formula  symmetry  system  functional  remark  result  experiment
MoPI  P-6m2  -  LDA  -  theoretical band gap 0.0 eV  -
YInO3  R32  -  vdW-DF-cx  doubtful  hole mass (harmonic mean over directions) 2.268 m_e  -
TaMo3  Pm-3m  -  PBE  -  density 11.63 g/cm³; mean distance to the nearest neighbour 2.871 Å; lattice constant a 4.060 Å; mean distance from the Mo site to its 12 nearest neighbours 2.871 Å  -
Al5C3N  P63/mmc  +2% uniaxial strain along [0001]  PBE  -  volume 11 Å³/atom  unstrained Al5C3N (P63mc): volume = 11.22 Å³/atom (diffraction)